| Formula | Space group | Case | Method | Remark | Result | lab value |
|---|---|---|---|---|---|---|
| AlB2-type hafnium diboride | - | - | r2SCAN0 | - | second-order elastic constant C33 490 GPa; second-order elastic constant C44 290 GPa; second-order elastic constant C66 302 GPa | - |
| CdI2-type TiCl2 | P-3m1 | - | optB88-vdW | - | ΔHf -1.70 eV per atom | formation enthalpy -515 kJ/mol (CdI2 type) |
| Rb4Ge(P2Se6)2 | Pca21 | - | MS2 | - | ΔHf -0.59 eV per atom | - |
| Ba1 Nd2 O10 Ti3 | P21/m | using r2SCAN+D4 cell and atomic positions | r²SCAN | it relaxed far from the starting structure | high-frequency relative permittivity 4.90 | - |
| SrIn2As2 | P63/mmc | - | r2SCANh | - | length of lattice vector a 4.241 Å; c 18.190 Å | a = 4.222, c = 18.11 Å (hexagonal EuIn2P2 type, single crystal, 200 K, single-crystal X-ray diffraction) |
| Cu2Sb-type dimanganese antimonide | - | - | revPBE | - | length of lattice vector a 3.974 Å; c 6.539 Å | a = 4.08, c = 6.55 Å (C38) |
| ZnCr2O4 | Fd-3m | - | HSE06 | - | static dielectric constant 9.2 | - |
| orthorhombic ZnSiN2 | Pna21 | on the r2SCAN structure | r2SCAN0 | - | computed energy gap 5.91 eV | - |
| Aurivillius-phase strontium bismuth niobium oxide | Cmc21 | r2SCAN-optimized structure | r2SCAN with independent particles and HSE06's gap, where absorption reaches 1 per μm | - | computed optical bandgap 4.29 eV | band gap 3.43 eV (powder, UV-visible absorption edge) |
| disodium trititanate (Na2Ti3O7) | P21/m | - | BLYP | without LO-TO splitting | maximum zone-center phonon frequency (no LO-TO splitting) 857 cm⁻¹ | - |
| chalcopyrite CuAlSe2 | I-42d | - | PBE0 | - | volume 21.9 Å³/atom | volume 21.54 Å³/atom (diffraction) |
| gallium(III) phosphide (GaP) | - | - | BEEF-vdW | - | isotropic modulus of rigidity 50.7 GPa; orientation-averaged Young's modulus 124 GPa; Poisson's ratio (polycrystalline average) 0.220; second-order elastic constant C11 122 GPa; second-order elastic constant C12 49.5 GPa; second-order elastic constant C13 49.5 GPa | shear modulus 55.3 GPa (isotropic average of measured elastic constants), Young's modulus 140 GPa, Poisson's ratio 0.31 (single crystal), C11 140 GPa, C12 62.53 GPa (single crystal, 300 K) |